HSE predicts that monoclinic Mg4HgPbSe4Te2 in No. 8 has a calculated bandgap energy of 1.70 eV.

GGA-PBEsol predicts that Y3Ga2PbGe in Cm has a formation energy of -0.70 eV atom⁻¹.

PBEsol+DMFT gives tetragonal Fe3PdNi12 in No. 123 a maximum dynamically screened moment of a d shell in the paramagnetic state of 2.533 μ_B and a largest instantaneous d-shell magnetic moment of 2.753 μ_B.

SOGGA gives Ni5CuSb2 in R-3m an electronic density of states near the Fermi level (within about 0.2 eV) of 0.573 states/eV per atom.

r2SCAN-L predicts that trigonal Pt5Ni2Si2Ge2 in No. 156 has a calculated bandgap energy of 0.00 eV.

r2SCAN+rVV10 gives rhombohedral Sb2STe2 in No. 166 an a of 4.160 angstrom, a c of 29.97 angstrom, a mass density of 5.888 g cm⁻³ and an average nearest-neighbor distance ⟨dNN⟩ of 2.940 angstrom. As measured, Sb2STe2 (R-3m) has a = 4.168, c = 29.483 Å.

SevenNet-0 (machine-learned potential) gives hexagonal SnZn2F6 in No. 189 an atomic volume of 14.6 Å³ per atom.

WC predicts that orthorhombic TaCr5 in No. 65 (remark: doubtful: it includes the strain energy of another functional's geometry) has a formation energy of 0.07 eV atom⁻¹.

PET-MAD-S 1.6 (machine-learned potential) predicts that tetragonal Mg2HfZrRh2Ga2 in No. 115 (P-4m2 order with 67% unlike pairs) has an atomic volume of 16.9 Å³ per atom.

SevenNet-l3i5+D3(BJ) (machine-learned potential) gives cubic Rb2MgCdF6 in No. 225 (+1% biaxial strain in the (001) plane) a ΔE vs. the undeformed cell of 1.262 meV/atom and a half-trace of the in-plane stress tensor (compression negative) of 1.269 GPa.

GGA-PBEsol gives orthorhombic Mo2NiPt in No. 25 an atomic volume of 13.9 Å³ per atom.

r²SCAN predicts that tetragonal Ba3CaTa4Ir4 in No. 107 has an electronic density of states near the Fermi level (within about 0.4 eV) of 0.800 states/eV per atom.

r2SCAN+SOC gives orthorhombic Ag7Sn in No. 69 a formation energy of 0.01 eV atom⁻¹.

HSE predicts that orthorhombic ScCo2Ga in No. 63 has a calculated bandgap energy of 0.00 eV.

SevenNet-l3i5 (machine-learned potential) predicts that trigonal HfTi3Ge2 in No. 164 has an atomic volume of 16.9 Å³ per atom.

MACE-MPA-0 (machine-learned potential) predicts that MgMn3SeSTe2 in Cm has a formation energy of -0.52 eV atom⁻¹.

GGA-PBEsol predicts that orthorhombic GaAlBi2 in No. 39 has a relative energy E_rel (reference: I-42d ordering) of -0.492 meV/atom.

HSE gives BaCaAl4O8 in Pm (-1.5% biaxial strain in the (100) plane) an atomic volume of 11.0 Å³ per atom.

r2SCAN+rVV10 predicts that monoclinic Hf5PbSe8 in No. 12 has an atomic volume of 23.1 Å³ per atom.

r²SCAN gives tetragonal BaV4O6 in No. 123 a mass density of 6.032 g cm⁻³, an average nearest-neighbor distance ⟨dNN⟩ of 2.016 angstrom, an a of 3.915 angstrom, a c of 7.850 angstrom and an average V-site bond length (first coordination sphere) of 1.956 angstrom.

rev-vdW-DF2 gives WReSeTe3 in P3m1 an electronic density of states near the Fermi level (within about 0.4 eV) of 0.567 states/eV per atom.

GGA-PBEsol gives tetragonal Sn3PdNi12 in No. 123 a magnetization M of 0.10 μB/atom.

vdW-DF-cx gives Ir2Co3 in I4/mmm a magnetization M of 0.91 μB/atom.

GGA-PBEsol gives orthorhombic Ge3Si3C4 in No. 44 (+1.5% shear strain between [010] and [100]) a calculated bandgap energy of 0.00 eV.

HSE gives orthorhombic FeCuNi3 in No. 44 (remark: doubtful: it includes the strain energy of another functional's geometry) a formation energy of -0.05 eV atom⁻¹.

WC predicts that monoclinic CaK2I4 in No. 12 (on the lattice of CaTl2I4) (remark: doubtful) has a CBM effective mass of 0.70 m_e.

DD-r2SCANH gives cubic CaSiO3 perovskite (at 9 GPa) a calculated bandgap energy of 7.93 eV.

HISS+SOC predicts that Sc6Zr3SO2 in C2/m has an electronic density of states near the Fermi level (within about 0.4 eV) of 0.553 states/eV per atom.

PBEsol+DMFT predicts that Cu6Fe2SnS8 in P-4m2 (remark: not the ground state) has a maximum dynamically screened moment of a d shell in the paramagnetic state of 2.784 μ_B and a largest instantaneous d-shell magnetic moment of 2.971 μ_B.

HSE06+D3 gives trigonal Hf2Pt2S3Se5 in No. 156 (-1% uniaxial strain along [1-100]) an atomic volume of 22.5 Å³ per atom.

N12 predicts that orthorhombic SrCuSe2 in No. 63 (remark: doubtful: it includes the strain energy of another functional's geometry) has a formation energy of -0.91 eV atom⁻¹.

GGA-PBEsol predicts that Cu6SnO8 in Fm-3m (at 3 GPa) has an atomic volume of 12.5 Å³ per atom.